Simulation summary

[GGA-PBEsol] ordered Hg0.25Zn0.75S [#215] (remark: without LO-TO splitting): highest Γ-point phonon frequency = 315 1/cm
[GGA-PBEsol] SiC [#24], at 5 GPa (remark: without LO-TO splitting): highest Γ-point phonon frequency = 890 1/cm [lab value: SiC (3C (zinc blende), F-43m) at ambient pressure: highest zone-centre phonon 797.5 cm⁻¹ (292 K, FTIR reflectance)]